Simulation summary

Experiment gives unstrained NaH2N (Fddd) a volume of 11.79 Å³/atom (diffraction).
Q: What does PET-OMat-S+D3(BJ) (machine-learned potential) give for NaH2N (space group P-42_1m) (-0.5% biaxial strain in the (001) plane)?
A: The volume is 9 Å³ per atom.

Q: What does PBEsol give for Cd2Hg2ZnSe5 (space group R3m) (remark: without LO-TO splitting)?
A: The highest zone-center phonon frequency is 216 cm⁻¹.

Task: estimate the B3PW91 result for ordered CdS0.5Te0.5 (space group Pmn2_1) (at 1.5 GPa).
Answer: theoretical band gap 1.6 eV

Task: estimate the PET-MAD-S 1.6 (machine-learned potential) result for Mo4MgGeC2 (space group P-6m2).
Answer: elastic constant C44 88.97 GPa, Poisson's ratio (Hill average) 0.253, longitudinal speed of sound in a polycrystal 5.731 km/s, transverse speed of sound in a polycrystal 3.294 km/s and elastic Debye temperature 453.2 K

Task: estimate the SevenNet-0 (machine-learned potential) result for Rb2YScS4 (space group P2/m).
Answer: elastic Debye temperature 301.6 K

Task: estimate the MS-PBEl result for calcium gold magnesium silicide (CaAuMgSi2) (space group I-4m2).
Answer: density of states within about 0.2 eV of the Fermi level 0.214 states/eV per atom

Task: estimate the vdW-DF result for tungsten digermanide (space group I4/mmm) (+2% biaxial strain in the (001) plane).
Answer: lowest optical phonon at the zone centre (negative if imaginary) 144.2 cm⁻¹

Q: What does MN12-SX give for AlB2N3 (space group P3m1) (at 2.5 GPa)?
A: The theoretical smallest direct gap is 5.927 eV.